| Compound | Symmetry | Case | experimental value | Method | Remark | Result |
|---|---|---|---|---|---|---|
| monoclinic AgCrP<sub>2</sub>S<sub>6</sub> | #13 | -2.4% uniaxial strain along [001] | unstrained AgCrP2S6 (P2/c): volume 20.32 Å³/atom (diffraction) | rev-vdW-DF2 | not the ground state | volume per atom 19.8 Å3/atom |
| tetragonal NbZrInAl | #99 | - | - | r²SCAN | - | volume per atom 19.2 Å3/atom |
| CuAuSn | R-3m | - | - | vdW-DF2 | - | N(E) within ~0.2 eV of E<sub>F</sub> 0.337 states/eV per atom |
| orthorhombic Sn<sub>3</sub>GeSi<sub>2</sub> | #21 | - | - | PET-OMat-S (machine-learned potential) | - | polycrystalline longitudinal sound velocity 4.427 km s⁻¹; shear sound speed (polycrystalline) 2.642 km s⁻¹; Debye temperature from elastic wave velocities 284.5 K |
| Rb3TaTe4 | I-43m | +2.4% biaxial strain in the (001) plane | - | DD-PBE0 | - | calculated smallest valence-to-conduction band gap at the same k-point 2.592 eV |
| trigonal MgMnF<sub>6</sub> | #149 | - | - | MN12-SX | - | calculated bandgap energy 5.28 eV |
| monoclinic Na<sub>2</sub>UO<sub>3</sub> | #12 | - | - | MACE-MPA-0+D3(BJ) (machine-learned potential) | without LO-TO splitting | highest phonon wavenumber at q = 0 (without LO–TO splitting) 482 cm-1 |
| YLuSi2O7 | C2 | on the lattice of YLuGe2O7 | - | mBJ | - | electron band mass 2.30 m₀ |
| CsCdCoH6 | P312 | at 9 GPa | - | r²SCAN | - | electron band mass 0.99 m₀ |
| hexagonal Ti<sub>2</sub>ZrRuN<sub>4</sub> | #187 | - | - | r2SCAN+SOC | - | N(E) within ~0.2 eV of E<sub>F</sub> 0.723 states/eV per atom |
| cubic MgTiFe<sub>4</sub> | #216 | +1% uniaxial strain along [111] | - | GGA-PBEsol | doubtful | total magnetic moment per atom 0.89 μ_B/atom |
| monoclinic SrLi<sub>2</sub>Y<sub>3</sub>S<sub>6</sub> | #12 | - | - | DFT-LDA | doubtful: it includes the strain energy of another functional's geometry | heat of formation -2.07 eV/atom |